According to r²SCAN, a two-dimensional crystal of Ga2SSeTe (remark: doubtful) has a vacuum work function of 5.3 eV.
According to r²SCAN, a sheet of W2S3Se (+1.5% uniaxial strain along a shortest lattice vector) (remark: doubtful) has an electron affinity of 3.6 eV.
According to r²SCAN, Sn3Cu5Au4 in P3m1, #156 (remark: doubtful: it includes the strain energy of another functional's geometry) has an E_f of 0.1 eV atom⁻¹.
According to PBEsol, MgCr2O4 (magnesium chromite) in I41/amd, #141 (+1% (001) biaxial strain) has a magnetization M of 0.0 μB/atom.
At the PBEsol level, a sheet of IrMoO4 shows a D(E) averaged from about 0.2 eV below to about 0.2 eV above EF of 0.428 states/eV per atom.
According to AM05, RuPbP2 in R3m, #160 (external pressure of 4 GPa) has a D(E) averaged from about 0.2 eV below to about 0.2 eV above EF of 0.658 states/eV per atom and an average electron speed at the Fermi level of 4.449 10⁵ m/s.
At the MACE-MPA-0 (machine-learned potential) level, CuCdZn2O4 in Pm shows an E_f of -1.2 eV atom⁻¹.
According to GFN1-xTB (tight binding), ordered InP0.25As0.5Sb0.25 in Amm2, #38 has an average volume per atom of 29 Å³ per atom.
According to r²SCAN, MoHfN2 in P-6m2, #187 (+1% (0001) biaxial strain) has an average volume per atom of 11 Å³ per atom.
According to r²SCAN, Ti2BiKO6 in Fm-3m, #225 has an average volume per atom of 12 Å³ per atom.
At the PBEsol level, Al2YLaO6 in R32, #155 (+2% (0001) biaxial strain) shows a conduction-band effective mass of 1.49 m0.
According to PBEsol, a two-dimensional crystal of SnO (tin monoxide) (+2.4% in-plane uniaxial strain perpendicular to the shortest lattice vector, other dimensions fixed) has a ⟨dNN⟩ of 2.230 Å, a geometric thickness (center to center of the outermost atoms) of 2.321 Å, a shortest center-to-vertex distance in the O coordination polyhedron of 2.230 Å and a distance from O to its farthest first-shell neighbor of 2.244 Å.
Measurements on BaTe (Fm-3m) find a volume of 42.62 Å³/atom (diffraction). At the r²SCAN level, rock-salt barium telluride shows an average volume per atom of 44 Å³ per atom.
According to PBEsol, ZrTi7N8 in P2/m (+3.6% uniaxial strain along [001], other dimensions held) has a ⟨dNN⟩ of 2.118 Å, a shortest center-to-vertex distance in the N coordination polyhedron of 2.084 Å and a distance from N to its farthest first-shell neighbor of 2.236 Å.
According to PBEsol, ordered Ba0.5Ca0.5TiO3 in Imm2, #44 (remark: doubtful) has a harmonic mean of the directional hole effective masses of 1.363 m0.
In experiments on unstrained TiO2 (P42/mnm), the volume is 10.41 Å³/atom (diffraction). At the Buckingham (force field) level, rutile titanium dioxide (-1.5% (001) biaxial strain) shows an average volume per atom of 10 Å³ per atom.